At the r2SCAN level, AlGa2As2Sb in P3m1 shows a bulk modulus B0 of 64 GPa.
According to r2SCAN, zinc selenide in R3m has a bulk modulus B0 of 65 GPa. When ZnSe (F-43m) is measured, the bulk modulus is 59 GPa (polycrystal, 298 K).
At the PET-OMat-S (machine-learned potential) level, Co2PtSiO4 in Fmm2 shows a bulk modulus B0 of 116 GPa.
At the PET-OMat-S (machine-learned potential) level, Al2Au2Li2Sr in R-3m (on the lattice of SrMg2Au2Al2) shows a bulk modulus B0 of 23 GPa.
According to PET-OMat-S (machine-learned potential), SnMn3 in Pm-3n (on the lattice of V3Sn) has a bulk modulus B0 of 59 GPa. In the lab, unstrained SnMn3 (hexagonal kagome, antiferromagnetic, P63/mmc) shows a bulk modulus of 64.5 GPa (single crystal, 300 K, resonant ultrasound spectroscopy).
At the PET-MAD-S 1.6 (machine-learned potential) level, lead telluride in P6_3/mmc (started as NiAs type) shows a bulk modulus B0 of 39 GPa. Measurements on PbTe (Fm-3m) find a bulk modulus of 40.1 GPa.
At the r2SCAN level, In2TlKCl4 in P2/m shows a bulk modulus B0 of 21 GPa.
At the r2SCAN level, NiPdCo4 in P-6m2 shows a bulk modulus B0 of 212 GPa.
At the PET-OMAD-S (machine-learned potential) level, AlPd3 in I4/mmm shows a bulk modulus B0 of 177 GPa.
At the PET-OMAD-S (machine-learned potential) level, MgZnInAl2 in I4mm shows a bulk modulus B0 of 58 GPa.
At the PET-OMAD-S (machine-learned potential) level, PbSnZn2As2Sb2 in P1 shows a bulk modulus B0 of 48 GPa.
At the Stillinger-Weber (force field) level, Cd3Zn4SSe6 in Cm shows a bulk modulus B0 of 64 GPa.
At the PBEsol level, BiIn3Cu2 in Fmm2 shows a bulk modulus B0 of 72 GPa.
At the PBEsol level, Pb2CoMn3V2 in R3m shows a bulk modulus B0 of 198 GPa.
At the PET-OMAD-S (machine-learned potential) level, AuSrGe3 in I4mm shows a bulk modulus B0 of 70 GPa.
At the r2SCAN level, Zr2CoPtCu2In2 in P-4m2 (on the lattice of Zr2CoPtCu2Al2) shows a bulk modulus B0 of 220 GPa.
At the r2SCAN level, Cu4IrTa in F-43m shows a bulk modulus B0 of 234 GPa.
According to PBEsol, NbTa2Ge3C6 in P3m1 has a bulk modulus B0 of 190 GPa.
According to PET-OMAD-S (machine-learned potential), Mo6BaKSe6 in P-6 has a bulk modulus B0 of 44 GPa.
At the PBEsol level, PtCoW2 in Pmmm shows a bulk modulus B0 of 313 GPa.
At the MACE-MPA-0 (machine-learned potential) level, FeTiBC in P4/nmm (remark: not the ground state) shows a bulk modulus B0 of 212 GPa.
At the r2SCAN level, Rb2Cs4SbP in P-6m2 (on the lattice of Cs4K2SbP) shows a bulk modulus B0 of 14 GPa.
According to r2SCAN, Ag8Co in I4/mmm (remark: not the ground state) has a bulk modulus B0 of 107 GPa.
According to PBEsol, CoHfSi in R-3m (on the lattice of VCoSi) has a bulk modulus B0 of 312 GPa.
At the PBEsol level, MgLi2SiTe4 in I-4 (on the lattice of Li2MgGeTe4) shows a bulk modulus B0 of 25 GPa.
At the r2SCAN level, CsRbReO4 in I-4 shows a bulk modulus B0 of 15 GPa.
According to r2SCAN, V2ZrS in Cmcm has a bulk modulus B0 of 176 GPa.
According to SevenNet-l3i5 (machine-learned potential), GaIn3N2As2 in Cm has a bulk modulus B0 of 71 GPa.
According to rev-vdW-DF2, tellurium in P4_1 has a bulk modulus B0 of 18 GPa. Experimentally, Te (P3121) has a bulk modulus of 23 GPa (298 K, isothermal).
At the r2SCAN level, AuCaO2 in Cmmm shows a bulk modulus B0 of 115 GPa.
According to PET-OMat-S (machine-learned potential), Ni3W in Pm-3n has a bulk modulus B0 of 242 GPa.
At the r2SCAN level, ZnRu3Ta8 in P4/mmm shows a bulk modulus B0 of 232 GPa.